Within GW (G0W0 from PBE), SnSi3C4 (space group Pmm2) is found to have a computed band-gap energy of 1.58 eV.

Within PBEsol0, ScGaCu2O4 (space group P-3m1) (on the lattice of Cu2GaAlO4) is found to have a computed band-gap energy of 3.79 eV.

SnSi5Ge6 (space group Cm) (+2.4% uniaxial strain along [100], other dimensions held) was studied in HSE06@PBE, where its computed band-gap energy equals 0.68 eV.

Within DFT-PBEsol, monoclinic hafnium(IV) oxide (space group P2_1/c) is found to have a computed band-gap energy of 3.96 eV. In experiments on it, the band gap is 5.8 eV (monoclinic).

PbSi7C8 (space group Pm) was studied in DFT-PBEsol, where its computed band-gap energy equals 0.85 eV.

GaCsO2 (space group Fd-3m) was studied in GLLB-SC, where its computed band-gap energy equals 5.92 eV.

Within GLLB-SC, Ruddlesden-Popper ZrSr2O4 (-2.4% uniaxial strain along [001], other dimensions held) is found to have a computed band-gap energy of 6.11 eV.

TaTi2MoCN3 (space group P3m1) (on the lattice of TaMoW2CN3) was studied in HSE03, where its computed band-gap energy equals 0.00 eV.

Within BLYP, Al2NP (space group R3m) (+0.8% uniaxial strain along [1-100]) is found to have a computed band-gap energy of 0.00 eV.

Within PBE+D3, ordered AlSe0.5S0.5 (space group P-6m2) (on the lattice of Ga2SeS) is found to have a computed band-gap energy of 1.09 eV.

A nanosheet of gallium monotelluride (GaTe) (+4% uniaxial strain in its plane, at right angles to a shortest lattice vector) was studied in DFT (r2SCAN), where its computed band-gap energy equals 2.04 eV.

Within DFT-PBEsol, Sn2NiCuAg4 (space group Pm) is found to have a computed band-gap energy of 0.00 eV.

Mg2GeZnS4 (space group P4mm) was studied in DFT-PBE, where its computed band-gap energy equals 0.00 eV.

ordered Sn0.125Si0.875C (space group P3m1) was studied in HSEsol, where its computed band-gap energy equals 1.63 eV.

Bi4S3Te3 (space group R3m) (+2% uniaxial strain along [1-100], other dimensions held) was studied in PBE+D3(BJ), where its computed band-gap energy equals 0.30 eV. In the lab, unstrained Bi2Te1.5S1.5 (alloy, R-3m) shows a band gap of 0.2 eV (ARPES at 10-80 K).

Within DFT-PBEsol, Ba3PbNb2O9 (space group P63/mmc) (-0.5% biaxial strain in the (0001) plane) is found to have a computed band-gap energy of 2.65 eV.

Ti2ZnNiO6 (space group R3) was studied in r²SCAN0, where its computed band-gap energy equals 5.50 eV.

Within HSE06@PBE, hexagonal zinc monosulfide (+1.5% biaxial strain in the (10-10) plane) is found to have a computed band-gap energy of 3.26 eV. In experiments on unstrained ZnS (2H, P63mc), the band gap is 3.91 eV (2 K, gap at Gamma).

Within GW (G0W0 from LDA), cubic SrTiO3 (space group Pm-3m) (+1% biaxial strain in the (001) plane) is found to have a computed band-gap energy of 3.39 eV. When unstrained SrTiO3 (perovskite, Pm-3m) is measured, the band gap is 3.3 eV.

Within revPBE, rhombohedral perovskite cesium triiodogermanate is found to have a computed band-gap energy of 0.40 eV. Experiment gives it a band gap of 1.6 eV.

B4 magnesium monoxide was studied in HSEsol, where its computed band-gap energy equals 4.99 eV. When MgO (Fm-3m) is measured, the band gap is 7.8 eV.

SrKH3 (space group Pm-3m) was studied in HSE06@PBE, where its computed band-gap energy equals 2.71 eV.

SnBaO2 (space group P4mm) was studied in DFT (r2SCAN), where its computed band-gap energy equals 1.13 eV.

Ga2Th (space group I4_1/amd) (+1.6% biaxial strain in the (001) plane) was studied in DFT-PBEsol, where its computed band-gap energy equals 0.00 eV. When unstrained Ga2Th (Cc type, tetragonal, I41/amd) is measured, the band gap is 0 eV (a metal, no gap).